According to r2SCAN+D3(BJ), γ-gallium monoselenide has a volume of 25 Å³ per atom. Experiment gives GaSe (P63/mmc) a volume of 24.13 Å³/atom (diffraction).
At the PBEsol level, Ge2NPO (Cc) shows a volume of 16 Å³ per atom.
According to PET-OMat-S+D3(BJ) (machine-learned potential), ordered In0.75Ga0.25Se0.25S0.75 (Pm) has a volume of 26 Å³ per atom.
According to MACE-MPA-0 (machine-learned potential), chromium(III) tantalate (Pmn2_1) has a volume of 12 Å³ per atom.
According to PBEsol, NaLaAg2Zn2 (Cm) has a volume of 21 Å³ per atom.
According to PBE, aluminium (Fm-3m) has a volume of 17 Å³ per atom. Measurements on it find a volume of 16.60 Å³/atom (diffraction).
At the rigid-ion Morse (force field) level, ordered Mg0.25Zn0.75O (P3m1) shows a volume of 12 Å³ per atom.
At the Stillinger-Weber (force field) level, CdHgZnS3 (P3m1) shows a volume of 23 Å³ per atom.
At the MACE-MPA-0 (machine-learned potential) level, Ba2SrSn3O9 (P-3m1) shows a volume of 14 Å³ per atom.
According to PET-OMat-S (machine-learned potential), ordered Sn0.75Si0.25S2 (C2) has a volume of 28 Å³ per atom.
According to PBE, Ba2ZrHfO6 (P4/mmm) has a volume of 15 Å³ per atom.
According to SevenNet-0 (machine-learned potential), Na5Li3HfO6 (R3) has a volume of 12 Å³ per atom.
At the PBEsol level, SnSi2CGe2 (Imm2) shows a volume of 19 Å³ per atom.
At the PBEsol level, HfWO4 (Cmmm) shows a volume of 12 Å³ per atom.
At the PET-OMAD-S (machine-learned potential) level, WSiGe (Cmmm) shows a volume of 14 Å³ per atom.
At the SevenNet-0 (machine-learned potential) level, Nb2OSi (C2) (remark: doubtful: it relaxed to a cell whose proportions differ from the given one's by over 8%) shows a volume of 14 Å³ per atom.
At the PET-MAD-S 1.6 (machine-learned potential) level, ordered Hf0.25Zr0.25Ti0.5O2 (Pm) shows a volume of 11 Å³ per atom.
At the PBEsol level, ordered PbSe0.8Te0.2 (C2/m) shows a volume of 29 Å³ per atom.
At the PET-OMAD-S+D3(BJ) (machine-learned potential) level, LISe (Pna2_1) shows a volume of 25 Å³ per atom.
At the PET-MAD-S 1.6 (machine-learned potential) level, ordered Sn0.5Ge0.5S1.5Se0.5 (P1) shows a volume of 27 Å³ per atom.
At the PBEsol level, CdHfAs2O8 (I-4m2) shows a volume of 12 Å³ per atom.
At the PBEsol level, BeGeAs2 (P3m1) shows a volume of 20 Å³ per atom.
According to SevenNet-l3i5 (machine-learned potential), Sr2AlTaO6 (P4/mcc) has a volume of 12 Å³ per atom.
According to r²SCAN, CsSnICl2 (P4/mmm) has a volume of 39 Å³ per atom.
According to MACE-MPA-0+D3(BJ) (machine-learned potential), InGa3O6 (R3) has a volume of 11 Å³ per atom.
At the r2SCAN+rVV10 level, PdPt3S4 (Fmmm) shows a volume of 19 Å³ per atom.
According to PET-MAD-S 1.6 (machine-learned potential), ordered Hf0.5Zr0.5O2 (P2_1/m) has a volume of 11 Å³ per atom.
At the PBE+D3(BJ) level, BiSbTe3 (P2_1/m) shows a volume of 33 Å³ per atom.
At the PBE level, ordered Cu3Sn0.5Ge0.5 (Pmm2) shows a volume of 14 Å³ per atom.
At the vdW-DF-cx level, Pt2O2SeS (Pm) shows a volume of 14 Å³ per atom.
At the PBEsol level, delta′-dititanium nitride shows a volume of 12 Å³ per atom. Experimentally, it has a volume of 12.58 Å³/atom (diffraction).
According to PBE, Sn3SiC4 (P-43m) has a volume of 15 Å³ per atom.